[HSE06@PBE] CdSiO3 [C2/m, No. 12]: theoretical band gap = 3.5 eV; vs measured: CdSiO3 (P21/c): band gap = 5.1 eV (powder, 10 K, synchrotron UV-VUV luminescence excitation edge)
[MACE-MPA-0 (machine-learned potential)] Cd3SeTe2 [Cm, No. 8], +1% uniaxial strain along [001]: volume = 35 Å³/atom
[GGA-PBEsol] alpha-LiAlO2 [R-3m, No. 166], +1% biaxial strain in the (0001) plane (remark: without LO-TO splitting): top optical phonon = 702 cm-1
[SevenNet-l3i5 (machine-learned potential)] cubic PbHfO3 [Pm-3m]: volume = 14 Å³/atom; vs measured: PbHfO3 (Pbam): volume = 14.12 Å³/atom (diffraction)
[GGA-PBE] SnGe3 [P63mc], +1% biaxial strain in the (0001) plane (remark: without LO-TO splitting): top optical phonon = 245 cm-1
[GGA-PBE] CdZnS2 [R3m, No. 160]: volume = 23 Å³/atom
[GGA-PBE] Rb4Au7Sn2 [R-3m, No. 166]: lattice constant a = 6.957 Å, lattice constant c = 29.54 Å, density = 7.878 g/cm³, mean distance to the nearest neighbour = 2.974 Å, shortest distance from Au to its first shell of neighbours = 2.654 Å, longest distance from Au to its first shell of neighbours = 2.813 Å; vs measured: a = 6.801, c = 29.09 Å (single crystal, single-crystal X-ray diffraction)
[GGA-PBEsol] ZrCrN2 [P-3m1] (remark: not the ground state): density = 6.830 g/cm³, mean distance to the nearest neighbour = 2.143 Å, lattice constant a = 3.009 Å, lattice constant c = 5.309 Å, mean distance from the Cr site to its 6 nearest neighbours = 2.097 Å
[optB88-vdW] MnNi2Zn [Pmmm, No. 47] (remark: doubtful: it relaxed to a cell whose proportions differ from the given one's by over 8%): theoretical band gap = 0.0 eV
[revTPSS] YSc2Ga2N5 [I4mm, No. 107] (remark: doubtful: it includes the strain energy of another functional's geometry): energy of formation = -1.1 eV/atom
[PET-OMAD-S (machine-learned potential)] SnGe6Si [Cm, No. 8], -3% biaxial strain in the (001) plane: volume = 23 Å³/atom
[SevenNet-0 (machine-learned potential)] Mg4GeSiO8 [I-4, No. 82]: elastic constant C44 = 61.72 GPa